First-principles data

face-centered cubic Au, Co_Au, 12.5% Co-doped
functional: PBE
near-Fermi-level density of states (DOS, window half-width ≈ 0.4 eV): 0.574 states/eV per atom
spin polarisation in the vicinity of the Fermi level: -42.85 %
total spin moment ms of the cell: 1.948 Bohr magnetons
largest local spin magnetic moment μ_spin: 1.891 Bohr magnetons

InGaAlAs3 (P3m1)
functional: PBEsol
ΔEf: -0.29 eV/atom

NiAs-type FeTe, (11-20) surface plane, film 8.0 angstroms in thickness
functional: LDA
near-Fermi-level density of states (DOS, window half-width ≈ 0.4 eV): 1.183 states/eV per atom
spin polarisation in the vicinity of the Fermi level: -36.95 %
largest local spin magnetic moment μ_spin: 1.421 Bohr magnetons

BiVP2Br2 (Pm), two-dimensional (2D) nanosheet, 1 layer thick
functional: LDA
remark: doubtful
electron work function: 5.77 eV

cubic Laves phase SrPd2
functional: PBEsol
lattice parameter a: 7.781 angstrom
observed: a = 7.826 Å (powder)

Mg3Hg2S2Te3 (Cm)
functional: LDA
average distance d_avg from Mg to the 4 nearest atoms: 2.641 angstrom

zinc-blende AlN, V_Al^{0}, 54-site supercell, μ_Al at the Al-rich limit
functional: PBE
energy of formation: 8.83 eV

FeNi5Ga2N2 (I4/mmm)
functional: PBE
ΔEf: -0.14 eV/atom

Nb2Si3C5 (Cm)
functional: r2SCAN+rVV10
near-Fermi-level density of states (DOS, window half-width ≈ 0.4 eV): 0.469 states/eV per atom

LaCuGe (P63/mmc)
functional: PBEsol
V/N: 21.2 Å³/atom

Si2CN4 (Aea2), (100) surface plane, film 8.3 angstroms in thickness
functional: PBE
mean distance to the closest neighbouring atom: 1.482 angstrom
z_max − z_min of the slab's atomic positions: 6.821 angstrom
smallest interatomic separation: 1.201 angstrom

NbSSe (R3m), two-dimensional (2D) nanosheet, 4-layer slab
functional: rev-vdW-DF2
near-Fermi-level density of states (DOS, window half-width ≈ 0.2 eV): 0.930 states/eV per atom

In2Al3As5 (C2), Ga_Al (site 1 of 2), 1 in every 9 substituted
functional: PBE
lattice parameter a: 13.17 angstrom
b: 5.908 angstrom
c: 9.316 angstrom
avg. dopant–NN distance (4 neighbors): 2.498 angstrom
volume change per atom: 0.100 %

K2PtH4 (I4/mmm), (100) surface, 11.3 Å film
functional: PBE
electron affinity (EA): 2.06 eV

Pt3SSe5 (P3m1), O_i^{0}, 36-atom supercell
functional: PBE+D3(BJ)
maximum change in position of a host atom: 0.491 angstrom

rock-salt TaC (Fm-3m)
functional: PET-OMat-S (machine-learned potential)
V/N: 11.2 Å³/atom
observed: volume = 11.04 Å³/atom (diffraction)